Zr6Al3CN2 (space group C2/m) by HSE06 hybrid DFT → mean atomic volume 17 Å^3/atom
CoNiSn4 (space group P4/mmm) by BEEF-vdW → mean atomic volume 21 Å^3/atom
Ta2W2Cu (space group C2/m) by HSE03+SOC → mean atomic volume 16 Å^3/atom
ordered ZnS0.5Te0.5 (space group P3m1) by PET-OMat-S (machine-learned potential) → mean atomic volume 25 Å^3/atom
orthorhombic osmium diboride, at 3 GPa by rMS-RPBEl → mean atomic volume 9 Å^3/atom [experiment: OsB2 (Pmmn) at ambient pressure: volume 9.18 Å³/atom (diffraction)]
Al4SiC4 (space group P63mc), +0.75% biaxial strain in the (0001) plane by HSE06 hybrid DFT → mean atomic volume 11 Å^3/atom [experiment: unstrained Al4SiC4 (P63mc): volume 11.20 Å³/atom (298 K, diffraction)]
half-Heusler ErPtBi, +1% biaxial strain in the (001) plane by r2SCAN meta-GGA → mean atomic volume 25 Å^3/atom
Cd4Zn3S5Te2 (space group R3m), at 1.5 GPa by HISS → mean atomic volume 24 Å^3/atom
NbOI2 (space group C2) by r2SCAN+D3(BJ)-ATM → mean atomic volume 28 Å^3/atom
HfPdGe (space group F-43m) by MS2 → mean atomic volume 19 Å^3/atom
MgZnSe2 (space group R-3m), -3.6% biaxial strain in the (10-10) plane by DFT (PBEsol) → mean atomic volume 18 Å^3/atom
Sc2ZrIn (space group Pmmm) by r2SCAN meta-GGA → mean atomic volume 23 Å^3/atom
YTeH (space group P-6m2) by r2SCAN meta-GGA → mean atomic volume 20 Å^3/atom
CuAu-type copper indium disulfide, +3% biaxial strain in the (110) plane by SevenNet-l3i5+D3(BJ) (machine-learned potential) → mean atomic volume 21 Å^3/atom [experiment: unstrained CuInS2 (I-42d): volume 21.22 Å³/atom (diffraction)]
TiNb2Ru3 (space group P4/mmm) by PET-OMAD-S (machine-learned potential) → mean atomic volume 15 Å^3/atom
Fe7Ga (space group I4/mmm), +1.5% biaxial strain in the (110) plane by DFT (PBEsol) → mean atomic volume 11 Å^3/atom